Simulation summary

crystal	space group	case	functional	result	expt.
γ-copper(I) bromide	-	-	r2SCAN+rVV10	density ρ 5.38 g/cm^3; ΔE vs. competing phases 52 meV atom⁻¹; cohesive energy 3.11 eV atom⁻¹	density 5.06 g/cm³ (sphalerite), cohesive energy 133 kcal/mol
cubic F6 In1 Li1 Tl2	Fm-3m	-	PBE0	calculated Eg^dir 5.96 eV; density ρ 6.99 g/cm^3; ΔE vs. competing phases 20 meV atom⁻¹	-
tetragonal Au1 Cs3 Sn4	P-4m2	-	DFT-r2SCAN	formation energy from the elements -0.38 eV atom⁻¹	-
Ba2NiTcO6	P63mc	-	DFT-r2SCAN	maximum local moment m_max 1.59 μ_B; saturation magnetic polarisation Js 0.26 T; energy gain of the FM state over the most stable alternative spin configuration 6 meV per magnetic atom	-
orthorhombic Cs1 Ho1 Se3 Zn1	Cmcm	-	r2SCAN+rVV10	mean atomic volume 29.3 Å3/atom	volume 29.64 Å³/atom (153 K, diffraction)
orthorhombic Bi1 Cl2 Cu1 Se1	Pnma	-	r2SCAN+D4	mean atomic volume 23.1 Å3/atom	-
rhombohedral Ac3 N1 S3	R3c	-	DFT-HSE06	calculated energy band gap 3.27 eV	-
monoclinic O12 Ru3 Sr4 Zr1	P2_1/c	-	DFT-r2SCAN	formation energy from the elements -2.44 eV atom⁻¹	-
hexagonal Lu1 Na1 Pb1	P6_3/mmc	-	DFT-r2SCAN	mean atomic volume 26.3 Å3/atom	-
monoclinic Be2 Pt3 Si3 Zr4	Pm	-	DFT-r2SCAN	mean atomic volume 15.7 Å3/atom	-
hexagonal triuranium octoxide	-	-	DFT-r2SCAN	shear modulus G 40 GPa; modulus of elasticity 111 GPa	U3O8 (Amm2): Young's modulus 172.2 GPa (293 K)
orthorhombic Al1 B8 Li1	Cmmm	-	DFT-PBE	net magnetization 0.00 μ_B/atom	-
trigonal Co1 Cu1 F6	P312	-	DFT-HSE06	maximum local moment m_max 3.16 μ_B; saturation magnetic polarisation Js 0.27 T	-
AgCuSiS3	Cc	-	r2SCANh	formation energy from the elements -0.54 eV atom⁻¹	-
trigonal thallium(I) sulfide	P-3	-	HSE06+D3	calculated energy band gap 0.90 eV	Tl2S (R-3): band gap 1.2 eV
antiperovskite Mn3GaC	Pm-3m	no spin	DFT-r2SCAN	incompressibility 259 GPa	-
orthorhombic Cr1 Fe1 Sc1 Si2	Cmme	-	DFT-r2SCAN	energy gain of the FM state over the most stable alternative spin configuration -40 meV per magnetic atom	-
orthorhombic F5 K4 Tl1	Immm	-	DFT-HSE06	calculated Eg^dir 4.69 eV; density ρ 3.77 g/cm^3; ΔE vs. competing phases 13 meV atom⁻¹	-
tetragonal As2 Ba1 Zn2	P4/mmm	-	r2SCAN+rVV10	net magnetization 0.00 μ_B/atom	-
Lu4V3ReO14	R-3m	-	PBE0	mean atomic volume 11.2 Å3/atom	-
orthorhombic As1 La1 Te1	Pnma	-	r2SCAN+rVV10	density ρ 6.58 g/cm^3; ΔE vs. competing phases 39 meV atom⁻¹; cohesive energy 4.75 eV atom⁻¹; density of states at the Fermi level 0.16 per eV per atom	-
rhombohedral Co1 Gd1 H12 N6	R-3	-	r2SCAN+rVV10	formation energy from the elements -0.43 eV atom⁻¹	-
monoclinic Bi1 Ca2 O6 Tl1	P2_1/c	-	DFT-r2SCAN	calculated Eg^dir 1.09 eV	-
tetragonal spinel copper chromite	-	-	DFT-r2SCAN	energy gain of the FM state over the most stable alternative spin configuration -1 meV per magnetic atom	-